Simulation summary

At the r²SCAN+rVV10 level, Zr3PtC (Cmcm) shows a calculated density of 9.10 g/cm^3, a formation energy ΔE_cp relative to the most competing phases of -14 meV per atom, a cohesive energy of 7.30 eV atom⁻¹ and an electronic DOS g(E_F) of 0.51 per eV per atom.

At the DFT (LDA) level, SrPd5 (20-21) (P6/mmm, no. 191) shows a workfunction of 4.39 eV.

In the lab, Zn2SiO4 (R-3) shows a band gap of 5.4 eV (willemite). According to DD-RSH-CAM with spin-orbit coupling, zinc silicate (R-3, no. 148) has a calculated band gap of 7.16 eV.

Experiment gives SrUO3 (Pnma) a density of 7.78 g/cm³ (perovskite, from unit-cell volume). According to DFT-r2SCAN, orthorhombic perovskite SrUO3 has a calculated density of 7.72 g/cm^3, a formation energy ΔE_cp relative to the most competing phases of 24 meV per atom and a cohesive energy of 6.57 eV atom⁻¹.

According to DD-RSH-CAM with spin-orbit coupling, alpha-strontium aluminate has a calculated smallest vertical gap relative to the band gap E_g, both from DD-RSH-CAM of 0.11 eV.

According to DFT-r2SCAN, SrPd2Ga3 (P6/mmm, no. 191) has a heat of formation of -0.65 eV atom⁻¹.

At the the study of a defect (r²SCAN, against HSE06's band edges, with one trapped carrier's self-interaction removed) level, a Zn-on-Ga substitution in gallium niobate (C2/m, no. 12) shows a dopant formation energy ΔE_f at E_F = E_VBM + E_g/2 of 0.88 eV.

According to DFT-r2SCAN, the (100) surface of C15 CaPd2 (Fd-3m) has a workfunction of 3.43 eV.

According to r²SCAN+rVV10, Hg2CdSeS2 (Cmc21, no. 36) has a calculated density of 6.86 g/cm^3, a formation energy ΔE_cp relative to the most competing phases of 43 meV per atom and a cohesive energy of 2.33 eV atom⁻¹.

According to r²SCAN+rVV10, Zn5SeS4 (I-4m2, no. 119) has a calculated density of 4.45 g/cm^3, a formation energy ΔE_cp relative to the most competing phases of 6 meV per atom and a cohesive energy of 3.28 eV atom⁻¹.

At the DFT-r2SCAN level, Eu4H9 (I4/mmm, no. 139) shows a heat of formation of -0.65 eV atom⁻¹.

According to DFT-r2SCAN, Ti2Ge3 (Immm, no. 71) has a bulk modulus B of 119 GPa.

At the DFT-HSE06 level, SrCa3O4 (Pm-3m) shows a calculated E_g^dir of 5.02 eV.

Measurements on TlCuSe2 (I-42d) find a formation enthalpy of -97.22 kJ/mol, or -0.2519 eV/atom (298 K, EMF with liquid electrolyte). According to DFT-r2SCAN, chalcopyrite TlCuSe2 has a heat of formation of -0.30 eV atom⁻¹.

According to DFT-r2SCAN, Sc4Ge3 (I-43d, no. 220) has a bulk modulus B of 87 GPa.

At the optB86b-vdW level, Pt17BO36 (P-3m1, no. 164) shows a heat of formation of -0.58 eV atom⁻¹.

At the DFT-r2SCAN level, oxygen dissolved at low concentration in ScHf5N6 (C2/m, no. 12) shows an E_sol(O_N) of -4.57 eV, a N-site substitutional solution enthalpy of O at solute saturation of 1.10 eV and a relaxation volume of O on the N site of 0.4 Å^3.

In the lab, Fe3Al (Fm-3m) shows a saturation moment per atom of 1.3 μB. According to DFT-r2SCAN, D03 triiron aluminide has a magnetic moment of 1.86 Bohr magnetons per atom.

According to DFT-r2SCAN, CePt3B (110) (P4mm, no. 99) has a workfunction of 3.74 eV.

According to DFT-r2SCAN, Tl2GeF6 (Fm-3m) has an average volume per atom of 17.2 Å³ per atom.

According to DFT-r2SCAN, ZrTi2O (010) (Cmmm, no. 65) has a surface formation energy of 2.36 J m⁻².

At the DFT-r2SCAN level, ScZrCN (R3m) shows a bulk modulus B of 213 GPa.

At the r²SCAN+rVV10 level, the (001) surface of Cu2ZnSiTe2Se2 (C2) (remark: perhaps lowered by a distortion) shows a surface formation energy of 0.63 J m⁻².

At the DFT-r2SCAN level, Zn31SnO16Se16 (30-1) (C2, no. 5) shows a surface formation energy of 0.54 J m⁻².

According to r²SCAN+rVV10, GaAlSb2 (P-4m2) has a shear modulus of 33 GPa and a modulus of elasticity of 84 GPa.

According to DFT-r2SCAN, Lu3Fe4Ge4 (Immm, no. 71) has an average volume per atom of 16.9 Å³ per atom.

At the optB86b-vdW level, Sr2PtGa (R3m, no. 160) shows an average volume per atom of 32.8 Å³ per atom.

At the r²SCAN+U level, ZnMnSiO4 (R-3, no. 148) shows a calculated density of 3.89 g/cm^3 and a formation energy ΔE_cp relative to the most competing phases of 10 meV per atom.

Experiment gives BaGeO3 (hexagonal) a density of 4.73 g/cm³. At the DFT-HSE06 level, orthorhombic barium germanate shows a calculated E_g^dir of 5.58 eV, a calculated density of 4.98 g/cm^3 and a formation energy ΔE_cp relative to the most competing phases of 24 meV per atom.

At the DFT-r2SCAN level, La3Ta2P2N4 (I4/mmm, no. 139) shows a shear modulus of 78 GPa and a modulus of elasticity of 196 GPa.

According to DFT-HSE06, Pt11GeS24 (R-3) has a calculated band gap of 1.07 eV.

At the DFT-r2SCAN level, titanium(IV) carbonate (111) (Pa-3, no. 205) shows a surface formation energy of 0.65 J m⁻².